Calculated properties

With PET-OMAD-S (machine-learned potential), we obtain for Na₄Sb₃Br₃ [Cm] a volume of 30.1 Å³ per atom.

Calculations on Hf3MoN2 [Amm2] (+3.6% uniaxial strain along [001]) with PET-OMat-S (machine-learned potential) yield a volume of 14.8 Å³ per atom.

Calculations on Mg₂CdHgTe₄ [Cm] (+0.75% biaxial strain in the (001) plane) with MACE-MPA-0 (machine-learned potential) yield a volume of 36.1 Å³ per atom.

Calculations on MoSeTe [P-6m2] (-3% biaxial strain in the (0001) plane) with DFT-LDA yield a volume of 20.7 Å³ per atom.

With SevenNet-l3i5 (machine-learned potential), we obtain for CsAlSiO4 [C2] a volume of 17.0 Å³ per atom. In the lab, CsAlSiO4 (Pna21) shows a volume of 16.22 Å³/atom (diffraction).

Calculations on TiTaSnSe₆ [P3m1] (at 4 GPa) with PBE+D3(BJ) yield a volume of 20.8 Å³ per atom.

With PET-MAD-S 1.6 (machine-learned potential), we obtain for TiWCr₂C₂ [P4mm] a volume of 10.8 Å³ per atom.

Calculations on ZrPt₃Se₈ [P2/m] (+0.8% biaxial strain in the (001) plane) with vdW-DF (remark: doubtful: it relaxed to a cell whose proportions differ from the given one's by over 8%) yield a volume of 26.3 Å³ per atom.

With PET-OMat-S (machine-learned potential), we obtain for LaScFe₄ [F4̄3m] a volume of 16.0 Å³ per atom.

With GGA-PBEsol, we obtain for rock-salt SrS a volume of 26.7 Å³ per atom. When SrS (Fm-3m) is measured, the volume is 27.27 Å³/atom (diffraction).

Calculations on Cs2FeCdC6N6 [Fm-3m] (-1.2% biaxial strain in the (001) plane) with GGA-PBE yield a volume of 19.5 Å³ per atom.

Calculations on Sr2CoWS6 [Fm-3m] (at 2 GPa) with PET-OMat-S (machine-learned potential) yield a volume of 20.4 Å³ per atom.

With PET-OMAD-S (machine-learned potential), we obtain for Hg₆S₃Se₂Te [Cm] a volume of 27.9 Å³ per atom.

With MEAM (force field), we obtain for CoCu [P6̄m2] (-2.4% biaxial strain in the (11-20) plane) a volume of 11.4 Å³ per atom.

With PET-OMat-S (machine-learned potential), we obtain for HgCdTe₂ [P4̄m2] a volume of 36.7 Å³ per atom.

With GGA-PBE, we obtain for Ni3Sn3Sb [Cm] (+1.5% biaxial strain in the (100) plane) a volume of 18.7 Å³ per atom.

Calculations on Mg₂Cd₃ZnTe₆ [C222] (+0.5% uniaxial strain along [100]) with GGA-PBE yield a volume of 34.5 Å³ per atom.

Calculations on Hf₃S₂Se₃Te [P3m1] (+2.4% biaxial strain in the (0001) plane) with r2SCAN+D3(BJ) yield a volume of 25.9 Å³ per atom.

Calculations on In₅GaAsP₂Sb₃ [Pm] with PBEsol+D3(BJ) yield a volume of 28.8 Å³ per atom.

With MACE-MPA-0 (machine-learned potential), we obtain for W₃MoO₁₂ [P4] (+0.75% biaxial strain in the (001) plane) a volume of 14.5 Å³ per atom.

Calculations on cubic Rb₂SnBr₆ with GGA-PBE yield a volume of 37.3 Å³ per atom.

Calculations on In₂MnSnTe₄ [I4̄2m] (+1.6% biaxial strain in the (001) plane) with MACE-MPA-0 (machine-learned potential) yield a volume of 33.6 Å³ per atom.

With SevenNet-l3i5 (machine-learned potential), we obtain for Rb₃TiF₇ [P4/mbm] (+1% biaxial strain in the (001) plane) a volume of 19.1 Å³ per atom. In the lab, unstrained Rb3TiF7 (P4/mbm) shows a volume of 18.28 Å³/atom (diffraction).

With PET-MAD-S 1.6 (machine-learned potential), we obtain for RbAlF₄ [P4/mbm] a volume of 13.7 Å³ per atom. In the lab, it shows a volume of 13.75 Å³/atom (diffraction).